MEAM (force field) predicts that Co6Pd in C2/m has an arithmetic mean of the Voigt and Reuss shear moduli of 96.07 GPa, a Young's modulus E in the Hill approximation of 252.5 GPa, a VRH Poisson's ratio of 0.314, a longitudinal wave velocity of the polycrystalline aggregate of 6.176 km/s, a shear sound speed (polycrystalline) of 3.214 km/s and a Θ_D (elastic) of 471.2 K.

DFT (PBEsol) predicts that molybdenum at the tantalum position (8-fold site) in gamma-pentatantalum trisilicide (1 in every 20 substituted) has a substitution energy of -0.02 eV.

In the lab, Sr2CuO4 (I4/mmm) shows a = 3.795, c = 12.507 Å (oxygen content 4-δ). DFT-LDA gives Sr₂CuO₄ in I4/mmm a lattice constant a of 3.792 Å, a c lattice constant of 12.07 Å, a volumetric mass density of 5.793 g/cc, a ⟨d_NN⟩ of 2.050 Å and a minimum distance between any two atoms of 1.896 Å.

Measurements on Co2FeSi (Fm-3m) find an ordered moment of 2.6 μB (L2_1 full Heusler, for Fe, 300 K, XMCD at L2). DFT (PBEsol) predicts that full-Heusler Co₂FeSi has a maximum spin magnetic moment on a single atom of 2.697 μB.